DFT results

When Tl₂CO (#156) is calculated with DFT-PBEsol, the volume per atom is 18.2 Å³/atom.
When δ′-NbN (P63/mmc) (+2% uniaxial strain along [0001]) is calculated with DFT-PBEsol, the volume per atom is 10.5 Å³/atom. As measured, unstrained NbN (P63/mmc) has a volume of 10.55 Å³/atom (diffraction).
When alpha-cristobalite SiO₂ (#92) is calculated with PBE+D3, the structural energy difference relative to the C2/c form is -0.18 meV per atom.
When a sheet of FePTe3 (+2% uniaxial strain in its plane, at right angles to a shortest lattice vector) is calculated with DFT (LDA), the ΔE vs. the undeformed cell is 3.094 meV per atom, the uniaxial stress (tension positive) is 1.298 N/m and the average DOS within approximately ±0.2 eV of the Fermi level is 0.498 states/eV per atom.